Calculated properties

With PBEsol, we obtain for Be₂SSe in I4̄2d (+0.8% uniaxial strain along [100]) an atomic volume of 15.5 Å³ per atom. With PET-OMat-S (machine-learned potential), we obtain for HfCrPt4 in Pmmm (remark: not the ground state) an atomic volume of 16.0 Å³ per atom. Calculations on Pd₃WS₃Se₂ in Cm with HSE06 yield an atomic volume of 18.9 Å³ per atom. With PET-OMat-S (machine-learned potential), we obtain for BeCd₄Se₃Te₂ in Imm2 (at 1 GPa) an atomic volume of 28.8 Å³ per atom. With r2SCAN, we obtain for CaMgRh₂N₂ in Fmmm an atomic volume of 14.4 Å³ per atom. Calculations on GeCu₂O₄ in C2/c (+1.2% uniaxial strain along [100]) with r2SCAN yield an atomic volume of 10.8 Å³ per atom. Calculations on La3FeBi in R3m (+2% biaxial strain in the (0001) plane) with vdW-DF3-opt1 yield an atomic volume of 29.3 Å³ per atom. With r2SCAN, we obtain for MgHf₄InC₂ in P6̄m2 an atomic volume of 17.9 Å³ per atom. With PET-MAD-S 1.6 (machine-learned potential), we obtain for Ga₄P₃As in P3m1 (-1% biaxial strain in the (11-20) plane) an atomic volume of 20.6 Å³ per atom. Calculations on Li2GaAlO4 in I-4 with r2SCAN yield an atomic volume of 10.4 Å³ per atom. With LDA, we obtain for BaAg₂SiSTe₃ in Cm an atomic volume of 27.7 Å³ per atom. Calculations on ZrNbFe₂ in P4/mmm with PBEsol yield an atomic volume of 14.6 Å³ per atom. With PBEsol, we obtain for ZnAl₂GeN₄ in I4̄2m an atomic volume of 10.9 Å³ per atom. With vdW-DF-cx, we obtain for Ga₄SnSb₂Se in I4̄2m an atomic volume of 27.9 Å³ per atom. With LDA, we obtain for MgZn₄SSe₄ in R3m (at 1.5 GPa) an atomic volume of 21.3 Å³ per atom. Calculations on Mn2FeCo in Pmm2 (at 4 GPa) with rev-vdW-DF2 yield an atomic volume of 10.1 Å³ per atom. With r2SCAN, we obtain for Ba2PdO4 in Cmmm an atomic volume of 19.4 Å³ per atom. Calculations on TaAs in I4₁md with PET-OMAD-S (machine-learned potential) yield an atomic volume of 17.1 Å³ per atom. With PBEsol, we obtain for La₂Pt₂Zn in Immm an atomic volume of 22.0 Å³ per atom. Calculations on InCu₂Bi in Pmmn with PET-OMat-S (machine-learned potential) yield an atomic volume of 20.5 Å³ per atom. Calculations on BaLa₂Ru in R3m with HSE06 yield an atomic volume of 39.5 Å³ per atom. Calculations on Cu₅SnSi in P4/mmm with HSE06 yield an atomic volume of 14.3 Å³ per atom. With PET-OMAD-S (machine-learned potential), we obtain for LiAlO₂ in P3m1 an atomic volume of 8.7 Å³ per atom. As measured, LiAlO2 (P41212) has a volume of 10.43 Å³/atom (345 K, diffraction). With PBEsol, we obtain for TaNb₂VN₄ in Pmm2 an atomic volume of 10.1 Å³ per atom.